Calculated properties

Task: estimate the r2SCAN+D3(BJ) result for gold incorporated on the tin sublattice in α-PbO2-type tin dioxide (#60) (1 of 8 replaced) (remark: doubtful).
Answer: theoretical widest gap near the Fermi level 0.640 eV
When SnO2 (Pbcn) is measured, the band gap is 3.74 eV (film, optical transmission).

Task: estimate the GGA-PBEsol result for indium incorporated on the zinc sublattice (site 2 of 2) in BeZnTe₂ (#8) (1 of 8 replaced) (remark: doubtful: it relaxed to a cell whose proportions differ from the given one's by over 8%).
Answer: theoretical widest gap near the Fermi level 1.277 eV and theoretical gap between filled and empty levels 0.000 eV

Q: What does PBE0 give for dysprosium incorporated on the yttrium sublattice in wakefieldite (yttrium orthovanadate) (1 of 6 replaced) (remark: doubtful)?
A: The theoretical widest gap near the Fermi level is 5.083 eV.
Experimentally, undoped YVO4 (I41/amd) has a band gap of 3.5 eV.

Q: What does HISS give for gallium incorporated on the germanium sublattice in alpha-cristobalite germania (1 of 8 replaced)?
A: The theoretical widest gap near the Fermi level is 4.975 eV, the theoretical gap between filled and empty levels is 0.880 eV, the net spin moment of the cell is 1 μB and the largest spin moment on one atom is 0.396 μB.
Measurements on undoped GeO2 (amorphous) find an optical gap of 5.6 eV (absorption edge, fused glass).

Task: estimate the GGA-PBEsol result for Ag substituting for Ca (next to 5 Br and 1 Cl) in Ca2Br3Cl (Pm) (1 in 8).
Answer: theoretical widest gap near the Fermi level 3.602 eV and theoretical gap between filled and empty levels 0.098 eV

Q: What does M05-2X give for neutral gallium on the indium site (site 1 of 2) in In₄GaAl₃Sb₈ (#160) (32-site supercell)?
A: The theoretical widest gap near the Fermi level is 2.813 eV and the theoretical gap between filled and empty levels is 2.813 eV.

Task: estimate the HSE result for K₅LiSb₂ (#166).
Answer: theoretical widest gap near the Fermi level 1.157 eV and theoretical gap between filled and empty levels 1.157 eV

Task: estimate the DFT-LDA result for a neutral germanium vacancy defect (site 2 of 2) in Zn₃Ga₂Ge₃N₈ (#81) (32-site supercell) (remark: doubtful: the moment doesn't fit the electron count, so bands are partly filled on this k-mesh).
Answer: theoretical widest gap near the Fermi level 1.123 eV and theoretical gap between filled and empty levels 0.000 eV

Task: estimate the r2SCAN+D3(BJ) result for 8H-zinc sulphide.
Answer: theoretical widest gap near the Fermi level 2.792 eV and theoretical gap between filled and empty levels 2.792 eV
In experiments on it, the band gap is 3.83 eV (8H).

Task: estimate the r²SCAN result for a neutral Cd vacancy (site 1 of 2) in MgCd2Zn2Se5 (R3m) (40-atom cell).
Answer: theoretical widest gap near the Fermi level 1.544 eV and theoretical gap between filled and empty levels 0.000 eV

Task: estimate the r2SCAN+rVV10 result for a neutral gallium vacancy defect (next to 2 As and 2 P) in In₂Ga₃PAs₄ (#8) (30-site supercell).
Answer: theoretical widest gap near the Fermi level 0.694 eV and theoretical gap between filled and empty levels 0.000 eV

Task: estimate the DD-PBE0 result for a neutral Sn vacancy (site 4 of 4) in MgCdSn4O6 (Cm) (36-atom cell) (remark: doubtful).
Answer: theoretical widest gap near the Fermi level 1.508 eV